RhGaS (space group Pmn21)
functional: hybrid DFT (HSE06)
remark: without LO-TO splitting
highest zone-center phonon: 422 cm⁻¹

LaYV2O8 (space group I-4m2)
functional: DFT-PBEsol
remark: doubtful
hole mass (harmonic mean over directions): 1.515 m_e

TaZnBi (space group I4/mmm)
functional: PET-OMat-S (machine-learned potential)
lowest optical phonon at the zone centre (negative if imaginary): 59.01 cm⁻¹

HgMoO4 (space group C2/c), ε = +2.4% along [100], all other strain components zero
functional: DFT (r2SCAN)
computed band gap: 2.46 eV

SeO2 (space group Fdd2)
functional: PET-OMAD-S (machine-learned potential)
volume: 13.9 Å³ per atom
experimental value: SeO2 (P42/mbc): volume = 14.65 Å³/atom (173 K, diffraction)

ordered Al0.5Ga0.5Co (space group Fm-3m)
functional: TPSS
density of states within about 0.2 eV of the Fermi level: 0.558 states/eV per atom
mean Fermi velocity: 2.746 10⁵ m/s

VSnSSe3 (space group Cm)
functional: r2SCAN+SOC
magnetic moment: 0.17 μB per atom

Mo2IrNi (space group Pmmm)
functional: DFT (r2SCAN)
volume: 14.0 Å³ per atom